r2SCAN gives Zr4VC4 [I4/m] a heat of formation of -0.85 eV atom⁻¹.

LDA gives monoclinic ZnAl₂SnN₄ [Pm] a volume per atom of 11.7 Å³/atom.

OFR2 gives tetragonal Fe₅GaAl₂ [P4/mmm] a magnetic moment per atom of 0.84 μB/atom.

LDA predicts that Heusler MnPd₂In ((001)-plane biaxial strain: +3%) has a μ_orb of the most magnetic element of 0.019 μ_B, a ΔE vs. the undeformed cell of 1.374 meV per atom and a mean in-plane stress σ∥ (positive = tensile) of 0.099 GPa.

HISS gives C12Cl8N4S2 [C2/m] (at 3 GPa) a calculated min. direct gap of 1.391 eV.

r2SCAN predicts that LiAgB2S4 [I-4] has a conduction-band effective mass of 0.44 m_e.

HSE06 predicts that trigonal SiSn [P3̄m1] (+2% uniaxial strain parallel to [112̄0]) has a mean transverse strain ε_trans of -0.397 %.

LDA predicts that orthorhombic PbBi₂S₄ [Cmcm] (remark: doubtful) has a directionally averaged hole effective mass (harmonic mean) of 0.669 m_e.

MACE-MPA-0 (machine-learned potential) gives tetragonal CaAg₆Pb₂ [P4/mmm] a volume per atom of 23.0 Å³/atom.

HSE06 predicts that LaCrH6 [R-3m] (remark: not the ground state) has a calculated energy band gap of 1.70 eV.

r2SCAN gives rhombohedral Na₂CuSnCl₆ [R3] (P = 0.5 GPa) an a-axis length of 6.720 Å, a cell parameter along the c axis of 17.97 Å, a theoretical density of 3.125 g/cm^3, a mean NN distance of 2.547 Å, a distance from copper to the closest atom in its first coordination shell of 2.448 Å and a longest Cu–neighbour distance in the first coordination sphere of 2.505 Å.

AM05 gives orthorhombic Ag₃AlF₈ [C222] (ε = +2% along [100], all other strain components zero) a calculated energy band gap of 0.00 eV.

PBEsol predicts that monoclinic Li₂Pb₂Se₃ [C2/m] has a bulk modulus B0 of 23 GPa.

PBEsol gives tetragonal Ge₅Se₄Te [I4/mmm] a volume per atom of 22.4 Å³/atom.

rVV10 predicts that rhombohedral AsSb₂S₄ [R3̄m] has a DOS near EF (about ±0.2 eV) of 0.392 states/eV per atom.

PBEsol predicts that tetragonal KAlSe₂ [I4/mcm] ((001)-plane biaxial strain: +2.4%) has a strong optical absorption onset E_onset at 10 μm⁻¹ of 3.707 eV, a power reflection coefficient at 589 nm of 18.81 %, a refractive index at 589 nm of 2.532, an optical constant k at λ = 589 nm of 0.000, a refractive index at 193 nm of 1.937 and an optical constant k at λ = 193 nm of 2.017.

rMS-RPBEl gives W3Pt2 [P63/mmc] (remark: doubtful: it includes the strain energy of another functional's geometry) a heat of formation of 0.72 eV atom⁻¹.

r2SCAN gives HfIrSb [P4/nmm] (remark: doubtful) a DOS near EF (about ±0.4 eV) of 0.300 states/eV per atom.

In the lab, C11H12FIN4O3 (P1) shows a = 5.26, b = 7.157, c = 9.013 Å (single crystal, 293 K, single-crystal X-ray diffraction, on the paper's own axes). r²SCAN+D3(BJ) predicts that triclinic C₁₁H₁₂FIN₄O₃ [P1] (remark: doubtful: two programs disagree under rVV10) has an a-axis length of 5.519 Å.

PBEsol predicts that orthorhombic SrCuMnGe₂ [F222] (F222 ordering) (remark: not the ground state) has a theoretical density of 6.358 g/cm^3, a mean NN distance of 2.583 Å, an a-axis length of 5.901 Å, a b of 10.48 Å and a cell parameter along the c axis of 17.80 Å.

r2SCAN gives tetragonal ZnMoF₆ [P4/mmm] (ordered, space group P4/mmm, 67% unlike pairs) (remark: doubtful) a relative energy vs. Fm3̄m ordering of 18.70 meV per atom.

WC gives NaBaCdSb [P-43m] (remark: doubtful: it includes the strain energy of another functional's geometry) a heat of formation of -0.46 eV atom⁻¹.

LDA predicts that hexagonal SiGe [P6₃mc] has a calculated min. direct gap of 0.681 eV.

PBEsol gives rhombohedral Co₂Pd₂Ni₃ [R3m] a volume per atom of 11.8 Å³/atom.